{"formula": "HgZn2S3", "sg": "C2", "xc": "PET-OMat-S (machine-learned potential)", "frequency of the lowest Γ-point optical mode (negative values denote imaginary frequencies) [cm^-1]": 43.71, "directionally averaged lattice thermal conductivity κL at 300 K [W/(m·K)]": 2.179, "isotropic average of the lattice thermal conductivity tensor at 300 K in the absence of isotopic disorder [W/(m·K)]": 2.198}
{"formula": "AlB₃N₄", "sg": "Pm", "case": "-1.5% [001] uniaxial strain, lateral dimensions fixed", "xc": "r²SCAN+rVV10", "calculated bandgap energy [eV]": 3.51}
{"formula": "TiSi₃C₄", "sg": "P3m1", "case": "at 2.5 gigapascals", "xc": "r²SCAN", "relative volume change [%]": -1.171}
{"formula": "Mg₂PbSeS₂", "sg": "C2/m", "xc": "GGA-PBEsol", "E_form [eV atom⁻¹]": -1.08}
{"formula": "CsLaTe2O8", "sg": "P-3m1", "xc": "WC", "calculated direct band gap [eV]": 3.138}
{"formula": "GePb₃C₃Sn", "sg": "Amm2", "xc": "PET-OMat-S (machine-learned potential)", "G_Hill [GPa]": 35.19, "Hill-averaged Young's modulus [GPa]": 89.47, "VRH Poisson's ratio": 0.271, "longitudinal wave velocity of the polycrystalline aggregate [km/s]": 3.715, "polycrystalline transverse sound velocity [km/s]": 2.082, "Debye characteristic temperature from elastic data [K]": 247.3}
{"formula": "ZrVW₂", "sg": "P4/mmm", "case": "cell parameters taken from NbVW₂", "xc": "HSE", "calculated bandgap energy [eV]": 0.00}
{"formula": "CaMgVI₆", "sg": "P312", "xc": "rVV10", "remark": "doubtful", "average electron effective mass [m_0]": 2.32}
{"formula": "1T-platinum ditelluride", "experiment": "volume = 24.43 Å³/atom (diffraction)", "xc": "r²SCAN", "V/N [Å^3/atom]": 25.9}
{"formula": "Ga3P2Sb", "sg": "P-4m2", "case": "on the lattice of Al3P2Sb", "experiment": "Ga3P2Sb (alloy, F-43m): highest zone-centre phonon = 335 cm⁻¹ (film, Raman scattering)", "xc": "PET-MAD-S 1.6+D3(BJ) (machine-learned potential)", "remark": "without LO-TO splitting", "highest Γ-point phonon frequency [cm^-1]": 367}
{"formula": "vanadium aluminium carbide", "sg": "R3m", "experiment": "V2AlC (P63/mmc): formation enthalpy = -188 kJ/mol (give or take 0.037, at 298 K, from a reaction's equilibrium temperature)", "xc": "LDA", "remark": "doubtful: it includes the strain energy of another functional's geometry", "E_form [eV atom⁻¹]": -0.57}
{"formula": "Rh₃PdGa₂", "sg": "P3̄m1", "xc": "r²SCAN", "frequency of the lowest Γ-point optical mode (negative values denote imaginary frequencies) [cm^-1]": 109.4}
{"formula": "Cu₂GaBSe₄", "sg": "I4̄", "xc": "r²SCAN", "bulk modulus B0 [GPa]": 81}
{"formula": "HfAu₄Ga", "sg": "Cmmm", "xc": "rMS-RPBEl", "mean density of states in a window of roughly ±0.2 eV centred on EF [states/eV per atom]": 0.226}
{"formula": "CuAuSn", "sg": "F4̄3m", "xc": "HSE", "mean density of states in a window of roughly ±0.2 eV centred on EF [states/eV per atom]": 0.319, "mean magnitude of the group velocity on the Fermi surface [10⁵ m/s]": 13.07, "G_Hill [GPa]": 3.05, "Hill-averaged Young's modulus [GPa]": 9.06, "stiffness matrix element C11 [GPa]": 91.18, "stiffness matrix element C12 [GPa]": 90.21}
{"formula": "BaRh₂GaAs", "sg": "I4mm", "case": "(100) biaxial strain, ε = +0.5%", "xc": "GGA-PBEsol", "calculated bandgap energy [eV]": 0.00}